Ti6GaN (space group R-3, No. 148) by MACE-MPA-0 (machine-learned potential) => minimum optical phonon frequency ω_min at the Γ point (imaginary modes negative) 94.23 cm-1
Cu5Ga (space group Cmmm) by LDA => electronic density of states near the Fermi level (within about 0.2 eV) 0.307 states/eV per atom
PdNiIn2 (space group P4/mmm) by PBEsol (remark: without LO-TO splitting) => top zone-centre optical mode 170 cm-1
PdNiF6 (space group R-3, No. 148), +1.5% shear, axes [0001] and [11-20] by PBEsol => net magnetization 0.25 μ_B/atom; vs measured: unstrained PdNiF6 (LiSbF6 type, R-3): saturation moment per atom 0.177 μB (4.2 K, magnetization vs 1/H)
LiCuS (space group P63/mmc, No. 194) by RPA@r2SCAN => formation energy -0.87 eV per atom
hexagonal Ni3N by PBEsol => electronic density of states near the Fermi level (within about 0.2 eV) 0.597 states/eV per atom
Zr6Nb (space group R-3) by PBEsol => C33 145.5 GPa, C44 7.93 GPa, Poisson's ratio (Voigt–Reuss–Hill average) 0.434, longitudinal acoustic velocity (polycrystalline average) 4.064 km/s, S-wave velocity of the polycrystalline material 1.391 km/s, Debye temperature from elastic wave velocities 169.8 K
ScInS2 (space group R-3m, No. 166) by PET-OMAD-S (machine-learned potential) => Debye temperature from elastic wave velocities 309.6 K
ZrAuCu2 (space group Pmm2) by MS2 => V/N 15.3 Å^3/atom
Ba2Sb2O7 (space group Imma, No. 74) by SevenNet-l3i5 (machine-learned potential) => V/N 15.4 Å^3/atom
Na2GeN2 (space group I4/mmm, No. 139), (100) plane strained biaxially by +1.5% by PBEsol => V/N 16.6 Å^3/atom
Cu (space group R-3m) by r2SCAN+rVV10 => V/N 11.3 Å^3/atom; vs measured: Cu (Fm-3m): volume 11.81 Å³/atom (diffraction)
YPdAu4 (space group R3m, No. 160) by HSEsol => electronic density of states near the Fermi level (within about 0.2 eV) 0.424 states/eV per atom
Ba2BeN2 (space group I4/mmm, No. 139) by r²SCAN => minimum optical phonon frequency ω_min at the Γ point (imaginary modes negative) 72.68 cm-1
PtGaSi (space group P4/nmm, No. 129) by r²SCAN => electronic density of states near the Fermi level (within about 0.2 eV) 0.330 states/eV per atom, direction-averaged Drude plasma frequency 6.640 eV, intraband plasma frequency ω_p (E ∥ ab) 6.954 eV, Drude ħω_p (c-axis component) 5.964 eV, ρ × λ (directional average) 11.26 10⁻¹⁶ Ω m², in-plane ρλ product 10.30 10⁻¹⁶ Ω m²
L11 AuCu by HSE06 => formation energy -0.02 eV per atom; vs measured: AuCu (P4/mmm): formation enthalpy -0.09323 eV/atom (320 K, liquid tin solution calorimetry)
Ba4Hf3TiO12 (space group Amm2, No. 38) by r²SCAN => V/N 14.3 Å^3/atom
K2BeO2 (space group I4/mmm, No. 139) by G0W0+BSE => binding energy E_b of the lowest-energy direct exciton 1.137 eV, refractive index n at 589 nm with electron-hole interaction 1.633
Hf2GaSb3 (space group P-4m2, No. 115) by PBEsol => V/N 21.5 Å^3/atom
Cu4Ni2Sn3Sb3 (space group R32, No. 155), under biaxial strain of +3% in the (11-20) plane, other dimensions fixed by MGGAC => electronic density of states near the Fermi level (within about 0.4 eV) 0.408 states/eV per atom
YGaO3 (space group R-3c, No. 167) by r²SCAN => minimum optical phonon frequency ω_min at the Γ point (imaginary modes negative) -101.0 cm-1, direction-averaged optical dielectric constant 4.257, orientationally averaged refractive index in the long-wavelength limit 2.063, birefringence Δn (n_e − n_o) -0.079
β-Ga2O3 (space group C2/m, No. 12), at 10 gigapascals by HSE06 => calculated E_g (direct) 4.559 eV; vs measured: Ga2O3 (β, C2/m) at ambient pressure: smallest direct gap 4.9 eV (ARPES)
MgGa5 (space group P-62m, No. 189) by r²SCAN => formation energy 0.06 eV per atom
Y2Ag2ZnHgGa4 (space group C222, No. 21) by LDA => V/N 18.5 Å^3/atom
CaAl2Te4 (space group Cccm, No. 66) by PBEsol => effective mass of electrons 0.28 mₑ
MoPt8 (space group I4/mmm, No. 139) by r2SCAN+SOC => electronic density of states near the Fermi level (within about 0.2 eV) 0.951 states/eV per atom
CdZn3Te4 (space group Pm, No. 6) by r²SCAN => V/N 30.2 Å^3/atom
AgAu3TeSe (space group Cm, No. 8) by HSE06+D3(BJ) (remark: doubtful: it includes the strain energy of another functional's geometry) => Ag4TeSe–Au4TeSe mixing energy (P4mm endmembers as reference) -17.07 meV atom⁻¹
MnAlPb (space group I4mm, No. 107) by BEEF-vdW (remark: doubtful: it relaxed to a cell whose proportions differ from the given one's by over 8%; without LO-TO splitting) => top zone-centre optical mode 227 cm-1
MgCd7S8 (space group P3m1, No. 156) by mBEEF => calculated VBM–CBM gap 2.20 eV
W4Nb3Mo (space group Cm, No. 8), (001) plane strained biaxially by +1.5% by r2SCAN+D3(BJ) => electronic density of states near the Fermi level (within about 0.2 eV) 0.475 states/eV per atom, strain energy 9.172 meV atom⁻¹, mean in-plane stress (negative in compression) 5.916 GPa
Sr6InGa2Si3 (space group C2, No. 5) by MACE-MPA-0 (machine-learned potential) => V/N 30.3 Å^3/atom